formula	space group	functional	volume per atom [Å³/atom]	lab value
GaAlO3	Cm	MACE-MPA-0+D3(BJ) (machine-learned potential)	10	-
hexagonal ZnTe	P6_3mc	LDA	27	volume = 27.59 Å³/atom (diffraction)
RhCo2	P-3m1	GGA-PBEsol	12	-
1T-NbS2	P-3m1	r²SCAN+D3(BJ)	19	-
Ti4Pt4Sn3Pb	P-43m	MACE-MPA-0 (machine-learned potential)	20	-
In3AlN4	P3m1	CHGNet 0.3.0 (machine-learned potential)	15	-
NbMo5	P2/m	r²SCAN	16	-
NaInTe2	I4/mcm	PET-MAD-S 1.6 (machine-learned potential)	31	volume = 31.53 Å³/atom (diffraction)
Cs2NaScI6	Fm-3m	MACE-MPA-0 (machine-learned potential)	45	-
In2Sb2STe5	P1	PBE+D3(BJ)	30	-
Hf2ZrTi2N5	Imm2	GGA-PBEsol	11	-
Al2AsSb	P-4m2	PET-OMAD-S+D3(BJ) (machine-learned potential)	25	-